Computed values

Crystal	Space group	System	observed	Method	V/N [Å³/atom]
monoclinic NiHfGe₂Si₂	C2	P = 5 GPa	-	DFT-LDA	14.3
Ti2NbTaSi4	Pmmm	-	-	PET-OMAD-S (machine-learned potential)	15.0
tetragonal Ag₂LaLi	P4/mmm	+0.8% [110] uniaxial strain	-	PET-OMAD-S (machine-learned potential)	22.9
tetragonal ZrHfO₄	P-4m2	-	-	PET-OMat-S (machine-learned potential)	11.4
ZrTi4N5	I4/m	+2% biaxial strain in the (001) plane	-	r2SCAN meta-GGA	10.4
cubic ThB₁₂	Fm-3m	-1.2% equibiaxial strain in (111)	-	DFT (PBEsol)	8.1
orthorhombic Pb₂Cs₂F₃I₃	Pmm2	-	-	DFT (PBE)	42.2
KNO3	R3m	+2% uniaxial strain along [1-100]	unstrained KNO3 (R3m): volume = 15.53 Å³/atom (298 K, diffraction)	DFT (PBE)	16.7
TbNi4Si	Cmmm	+0.5% biaxial strain in the (001) plane	-	DFT (PBE)	13.8
rhombohedral Al₂PbB₂O₇	R32	-	-	SevenNet-l3i5 (machine-learned potential)	14.5
cubic Na₂O	Fm-3m	-	volume = 14.25 Å³/atom (diffraction)	DFT (PBEsol)	14.1
rhombohedral Na₂HCl	R-3m	-0.5% equibiaxial strain in (10-10)	-	DFT (PBE)	18.9